Task: estimate the rVV10 result for rhombohedral Zn2SiO4 (R-3).
Answer: ΔHf -2.15 eV/atom
Experiment gives Zn2SiO4 (R-3) a formation enthalpy of -1636.5 kJ/mol (willemite, 298 K).

Q: What does B3LYP give for skutterudite CeOs4P12?
A: The lattice constant a is 8.175 angstrom.
Measurements on it find a = 8.063 Å (filled skutterudite, LaFe4P12 type).

Q: What does SCAN give for α-Mn3O4?
A: The lattice constant a is 5.739 angstrom and the unit-cell parameter c is 9.396 angstrom.
When it is measured, a = 5.76, c = 9.41 Å (hausmannite).

Q: What does revPBE+D3 give for rhombohedral ScCl3 (R-3)?
A: The ΔHf is -2.26 eV/atom.
In experiments on it, the formation enthalpy is -900.8 kJ/mol, or -2.334 eV/atom.

Q: What does HSE06+D3 give for monoclinic OsO4 (C2/c)?
A: The ΔHf is -0.74 eV/atom.
Experimentally, OsO4 (C2/c) has a formation enthalpy of -94.2 kcal/mol (yellow, 298 K).

Q: What does BEEF-vdW give for orthorhombic LuNiSi3 (Cmmm)?
A: The lattice constant a is 3.901 angstrom, the unit-cell parameter b is 20.915 angstrom and the unit-cell parameter c is 3.893 angstrom.

Task: estimate the hybrid DFT (HSE06) result for Ba3Bi2TeO9 (P-3c1) (on the r2SCAN structure).
Answer: calculated minimum direct band gap 3.26 eV

Task: estimate the RPBE result for chalcopyrite CuInTe2.
Answer: polycrystalline shear modulus G 18.5 GPa, E_iso 47.6 GPa, ν_iso 0.284, C11 52.5 GPa, C12 29.3 GPa and C13 28.7 GPa
In experiments on it, the Young's modulus is 64 GPa (chalcopyrite, ultrasound) and the Poisson's ratio is 0.313.

Task: estimate the vdW-DF3-opt2 result for orthorhombic CaGeO3 perovskite.
Answer: polycrystalline shear modulus G 105 GPa, E_iso 263 GPa, ν_iso 0.253, C11 299 GPa, C12 111 GPa and C13 106 GPa
Experimentally, it has a shear modulus of 109 GPa (perovskite, isotropic aggregate value).

Q: What does PBE0 give for monoclinic Ga2S3 (Cc)?
A: The average volume per atom is 22.2 Å^3/atom.
Experimentally, it has a volume of 21.34 Å³/atom (294 K, diffraction).

Q: What does r²SCAN+D3 give for L12 Fe3Pt (Pm-3m)?
A: The lattice constant a is 3.729 angstrom.
As measured, it has a = 3.73 Å (L1_2 cubic).

Q: What does G0W0 and the Wannier-Mott model, for the lowest exciton, which may be dark or indirect give for Mg3Sb2 (P-3m1) (on the r2SCAN+rVV10 structure) (remark: estimated for the indirect exciton, with the direct one at 2.08 eV, and with the binding by the Wannier–Mott model)?
A: The calculated optical gap is 0.94 eV.
In experiments on it, the band gap is 0.82 eV (0 K).

Q: What does DD-r²SCANH with spin-orbit coupling give for Ta3N5 (Cmcm) (on the r2SCAN structure)?
A: The calculated electronic band gap is 2.27 eV.

Task: estimate the PET-OMATPES (a learned potential that was trained on r²SCAN), at its own relaxed structure and not DFT's result for antifluorite K2O (Fm-3m).
Answer: ΔHf -1.23 eV/atom
Experimentally, it has a formation enthalpy of -85 kcal/mol.

Task: estimate the BEEF-vdW, with its ensemble's spread result for rock-salt SrS (Fm-3m).
Answer: ΔHf -2.26 eV/atom
In the lab, it shows a formation enthalpy of -473 kJ/mol (298 K, thermochemical tables).

Task: estimate the hybrid DFT (HSE06) result for orthorhombic PrLuSe3 (Cmcm).
Answer: average volume per atom 26.4 Å^3/atom
As measured, it has a volume of 25.67 Å³/atom (193 K, diffraction).